DFT results

According to r²SCAN, Nb5Fe3 (space group P4/mmm) has a density of 8.38 g/cm³, a cohesive energy of 5.71 eV/atom and a states at Fermi level of 0.584 per eV per atom. According to r2SCAN+U+rVV10, by a search for non-collinear orders, PrCu3ScTc3O12 (space group P2/c, No. 13) (remark: 4f moments left out) has a net moment with spins free to turn of 1.02 μB per formula unit. According to r2SCAN+U, Rb13Fe17O32 (space group P1, No. 1) has a volume of 17.2 Å³ per atom. At the r²SCAN level, InGe14As (space group F-43m) shows a volume of 23.8 Å³ per atom. At the r2SCAN+U level, TiSi2O5 (space group P-1, No. 2) shows a largest atomic moment of 1.08 μB and a magnetisation of 0.00 T. At the r²SCAN level, Al2Ge2O7 (space group P-1, No. 2) shows a mean linear thermal expansion at 300 K in the full quasi-harmonic approximation by r2SCAN of 5.8 10⁻⁶/K and a share of the positive part of the expansion at 300 K that modes with a negative Grüneisen parameter cancel, by r2SCAN of 0.00 %. According to r2SCAN+rVV10, Cu3Sn2O5 (space group P1, No. 1) has a magnetic moment of 0.00 μB per atom. According to r²SCAN, Mo3C2 (space group R-3c, No. 167) has a formation energy of -0.07 eV per atom. Experimentally, Mo3C2 (phase not stated) has a formation enthalpy of -64 kJ/mol. At the diffusion Monte Carlo on cohesion (with LDA's fixed nodes, against r2SCAN) level, Sc2(CN2)3 (space group R-3c) shows a correction by diffusion Monte Carlo to the cohesive energy of -0.07 eV per atom. At the r²SCAN level, Sr4Ni3C5 (space group C2/m, No. 12) (NM calculation) shows a formation energy of -0.19 eV per atom. At the r²SCAN level, La2MoO6 (space group P-3c1) shows a density of 6.96 g/cm³, an energy above competing phases of 131 meV/atom and a cohesive energy of 6.44 eV/atom. According to r²SCAN, Sc2Ta2N (space group C2/m) has a density of 9.27 g/cm³, an energy above competing phases of 38 meV/atom, a cohesive energy of 6.60 eV/atom and a states at Fermi level of 0.79 per eV per atom. According to r2SCANh, chalcopyrite silver indium sulfide (space group I-42d, No. 122) has a formation energy of -0.61 eV per atom. According to r²SCAN, Nb2MoO6 (space group P21/c, No. 14) has a calculated least direct gap of 0.51 eV. According to r2SCAN+rVV10, LaYSnSe5 (space group Pmc21, No. 26) (NM calculation) has a density of 6.23 g/cm³, a cohesive energy of 4.78 eV/atom and a states at Fermi level of 0.035 per eV per atom. At the r²SCAN level, PdPtZn2 (space group I4/mmm, No. 139) shows a magnetic moment of 0.00 μB per atom. At the r²SCAN level, the (10-11) surface of NbBeB (space group P-6m2) shows a surface energy of 3.33 J/m². At the r2SCAN+U level, CoZrRuO6 (space group Pna21, No. 33) shows a largest atomic moment of 1.35 μB, a magnetisation of 0.00 T and a lead of parallel spins over the best other order of -38 meV per magnetic atom. According to HSE, YSc5N6 (space group C2/m, No. 12) has a calculated least direct gap of 1.85 eV. According to r2SCAN+rVV10, HfTiSbSe6 (space group C2/m, No. 12) has a volume of 25.4 Å³ per atom. According to HSE, Cu3FeGaRh3O9 (space group P3m1, No. 156) (remark: the magnetic order is undecided) has a largest atomic moment of 3.67 μB, a magnetisation of 0.00 T and a lead of parallel spins over the best other order of -345 meV per magnetic atom. At the r2SCAN+rVV10 level, LuAg3Br6 (space group R-3m, No. 166) shows a volume of 32.5 Å³ per atom. According to r²SCAN, Ca2Pd2O5 (space group Pbam, No. 55) has a calculated band gap of 0.35 eV. At the r²SCAN level, CaLaTiNbO6 (space group Cc) shows a magnetic moment of 0.00 μB per atom. At the r²SCAN level, o-diphosphorus pentoxide shows a magnetic moment of 0.00 μB per atom. At the r²SCAN level, FeNi2Ge2As (space group Pnma) shows a density of 8.02 g/cm³, a cohesive energy of 4.27 eV/atom and a states at Fermi level of 0.376 per eV per atom. At the DD-r2SCANH level, beryllium oxide (space group P6222, No. 180) shows a calculated band gap of 10.44 eV. Experimentally, BeO (wurtzite, P63mc) has a band gap of 10.6 eV. At the r2SCAN+rVV10 level, CrNbRuSe6 (space group Cm) shows a volume of 20.2 Å³ per atom. At the GGA-PBEsol level, Sc2ZrFe2Ru4Sb3 (space group I4/mmm, No. 139) shows a volume of 15.4 Å³ per atom. According to r²SCAN, Sc6Ir2B (space group P4/mmm, No. 123) has a formation energy of -0.55 eV per atom. According to r2SCAN+U, CrF3 (space group P21/c) has a formation energy of -3.04 eV per atom. When CrF3 (R-3c) is measured, the formation enthalpy is -266 kcal/mol (298 K). At the r²SCAN level, the (001) surface of Si3N4 (space group Imma) (remark: may be polar) shows a surface energy of 2.33 J/m². Experimentally, Si3N4 (phase not stated) has a mean surface energy of 1.8 J/m² (clean powder surface).